Simulation summary

Sn$_3$GaY$_4$ [Pmm2, no. 25] by r2SCAN → volume 26.7 Å³/atom
Sc4AsS3 [Cmmm] by r2SCAN → volume 18.4 Å³/atom
TlBaPuCl6 [Cc] by r2SCAN+U → volume 29.8 Å³/atom
ordered LiGa$_{0.5}$Al$_{0.5}$Te$_2$ [I$\bar{4}$, no. 82] by r2SCAN+rVV10 → volume 29.6 Å³/atom
Pt$_5$Sc [C2/m, no. 12] by r2SCAN → volume 15.7 Å³/atom
Ra6Se5S [C2/m] by r2SCAN+rVV10 → volume 38.8 Å³/atom
In$_2$AuLa$_3$ [P4/mmm, no. 123] by r2SCAN → volume 29.5 Å³/atom
Pt$_3$La$_2$Sb [Fmmm, no. 69] by r2SCAN → volume 24.3 Å³/atom
KHg2 [Imma] by r2SCAN → volume 31.8 Å³/atom; vs expt.: volume 30.55 Å³/atom (diffraction)
BaCaAuTe3 [Cmcm] by r2SCAN+rVV10 → volume 32.1 Å³/atom
SrAlAmO4 [I4mm] by r2SCAN → volume 12.3 Å³/atom
C$_2$H$_4$ClF$_6$OSb [P2$_1$/c, no. 14] by r2SCAN+rVV10 → volume 12.3 Å³/atom
C14H8Cl2 [P-1] by r2SCAN+rVV10 → volume 10.4 Å³/atom; vs expt.: volume 11.11 Å³/atom (293 K, diffraction)
CsCaYF6 [Imma] by r2SCAN → volume 21.8 Å³/atom
CsI4La [#36] by r2SCAN+rVV10 → volume 50.3 Å³/atom
Sr5PdAu2 [I4/mcm] by r2SCAN → volume 32.8 Å³/atom
YSc3Au2 [Pmc21] by r2SCAN → volume 22.5 Å³/atom
Au$_2$ScGe [Cmcm, no. 63] by r2SCAN → volume 18.4 Å³/atom
Sn$_3$Ta$_2$Ti$_4$C$_3$ [C2/c, no. 15] by r2SCAN → volume 15.1 Å³/atom
Li2MgZrO4 [I-4m2] by r2SCAN → volume 9.9 Å³/atom
ScCa$_2$NaTe$_4$ [P2/m, no. 10] by r2SCAN+rVV10 → volume 29.8 Å³/atom
PbSc$_4$C$_2$S [P$\bar{6}$m2, no. 187] by r2SCAN → volume 17.1 Å³/atom
CoMnTa [Imma, no. 74] by r2SCAN → volume 13.4 Å³/atom
KGaSnS4 [P-1] by r2SCAN+rVV10 → volume 27.0 Å³/atom